Calculated properties

[r2SCAN] rhombohedral In2GaB2N5 in R3m: a = 3.103 Å, length of lattice vector c = 38.81 Å, calculated density = 6.019 g/cm^3, mean NN distance = 1.756 Å
[r2SCAN+D3(BJ)] ZrTi2Se6 in C2/m, -1% biaxial strain in the (001) plane: a = 16.06 Å, b-axis length = 3.595 Å, length of lattice vector c = 7.646 Å, calculated density = 5.174 g/cm^3, mean NN distance = 2.564 Å, shortest Se–neighbor distance in the first coordination shell = 2.531 Å
[r2SCAN+D3(BJ)] hexagonal niobium selenide (NbSe2) in P63mc, uniaxially strained by +1% along [11-20]: a = 3.461 Å, length of lattice vector c = 25.17 Å, calculated density = 6.340 g/cm^3, mean NN distance = 2.593 Å, shortest Nb–neighbor distance in the first coordination shell = 2.589 Å, largest Nb–ligand distance in the first coordination shell = 2.606 Å [expt.: unstrained NbSe2 (P63/mmc): density 6.3 g/cm³]
[r2SCAN] monoclinic Sn4Ge2S3Te3 in P2/m, pressurized to 6 GPa: a = 7.135 Å, b-axis length = 4.038 Å, length of lattice vector c = 10.23 Å, calculated density = 6.194 g/cm^3, mean NN distance = 2.796 Å, shortest S–neighbor distance in the first coordination shell = 2.717 Å
[r2SCAN] hexagonal epsilon-NbN: a = 2.991 Å, length of lattice vector c = 11.18 Å, calculated density = 8.199 g/cm^3, mean NN distance = 2.211 Å [expt.: a = 2.952, c = 11.25 Å (ε (NbN I), hexagonal, X-ray powder diffraction); NbN (phase not stated): density 8.4 g/cm³ (298 K)]
[HSE06+D3] monoclinic C4H4O2 in P21: a = 3.857 Å, b-axis length = 7.068 Å, length of lattice vector c = 7.631 Å, calculated density = 1.369 g/cm^3, mean NN distance = 1.124 Å, lattice angle β of the conventional cell = 101.3 deg [expt.: a = 7.887, b = 7.121, c = 3.937 Å (single crystal, single-crystal X-ray diffraction, on the paper's own axes)]
[rev-vdW-DF2] AsS2 in P21: a = 7.039 Å, b-axis length = 9.941 Å, length of lattice vector c = 7.788 Å, calculated density = 3.530 g/cm^3, mean NN distance = 2.206 Å, lattice angle β of the conventional cell = 106.2 deg [expt.: a = 7.916, b = 9.937, c = 7.118 Å (on the paper's own axes)]
[r2SCAN] tetragonal barium chromium oxide (BaCrO4) in I41/a: a = 5.340 Å, length of lattice vector c = 13.23 Å, calculated density = 4.459 g/cm^3, mean NN distance = 1.842 Å, shortest Cr–neighbor distance in the first coordination shell = 1.657 Å, largest Cr–ligand distance in the first coordination shell = 1.657 Å [expt.: BaCrO4 (hashemite, Pnma): density 4.5 g/cm³]
[HSE06+D3] monoclinic Hf2TiS4Se2 in Cm, (001) in-plane biaxial strain of +0.5%: a = 18.70 Å, b-axis length = 3.606 Å, length of lattice vector c = 6.082 Å, calculated density = 5.596 g/cm^3, mean NN distance = 2.498 Å, shortest Ti–neighbor distance in the first coordination shell = 2.434 Å
[r2SCAN] orthorhombic In5P3Sb2 in Imm2: a = 4.355 Å, b-axis length = 21.88 Å, length of lattice vector c = 6.129 Å, calculated density = 5.178 g/cm^3, mean NN distance = 2.608 Å, shortest In–neighbor distance in the first coordination shell = 2.552 Å
[PBEsol] CrPt6Cu in Fm-3m, at 6 GPa: a = 7.638 Å, calculated density = 19.17 g/cm^3, mean NN distance = 2.700 Å, shortest Cr–neighbor distance in the first coordination shell = 2.700 Å, largest Cr–ligand distance in the first coordination shell = 2.700 Å, (V − V0)/V0 = -2.152 %
[HSE06] monoclinic barium calcium aluminum oxide (BaCaAl4O8) in Pm, (100) in-plane biaxial strain of -0.75%: a = 5.648 Å, b-axis length = 3.800 Å, length of lattice vector c = 7.396 Å, calculated density = 4.402 g/cm^3, mean NN distance = 1.965 Å, shortest Ca–neighbor distance in the first coordination shell = 2.475 Å
[PBEsol] monoclinic Fe-Co-Ni compound FeCo3Ni3 in Cm: a = 10.79 Å, b-axis length = 2.445 Å, length of lattice vector c = 6.039 Å, calculated density = 9.220 g/cm^3, mean NN distance = 2.441 Å, lattice angle β of the conventional cell = 112.5 deg
[HSE06+D3] orthorhombic GeH3Cl in Cmc21, (001) in-plane biaxial strain of -1%: a = 7.160 Å, b-axis length = 5.540 Å, length of lattice vector c = 8.449 Å, calculated density = 2.202 g/cm^3, mean NN distance = 1.651 Å, shortest H–neighbor distance in the first coordination shell = 1.514 Å
[r2SCAN] Sc5Ge3 in P63/mcm, +1.6% uniaxial strain along [1-100]: a = 8.025 Å, length of lattice vector c = 5.885 Å, calculated density = 4.523 g/cm^3, mean NN distance = 2.760 Å, shortest Ge–neighbor distance in the first coordination shell = 2.722 Å, largest Ge–ligand distance in the first coordination shell = 3.417 Å [expt.: unstrained Sc5Ge3 (hexagonal, P63/mcm): a = 7.94, c = 5.88 Å]
[HSE06+D3] monoclinic C10H9BrClNO2 in P21, pressurized to 4 GPa: a = 5.602 Å, b-axis length = 7.189 Å, length of lattice vector c = 10.94 Å, calculated density = 2.200 g/cm^3, mean NN distance = 1.189 Å, shortest C–neighbor distance in the first coordination shell = 1.078 Å [expt.: C10H9BrClNO2 (P21): a = 5.928, b = 7.668, c = 11.353 Å (single crystal, 110 K, single-crystal X-ray diffraction, on the paper's own axes)]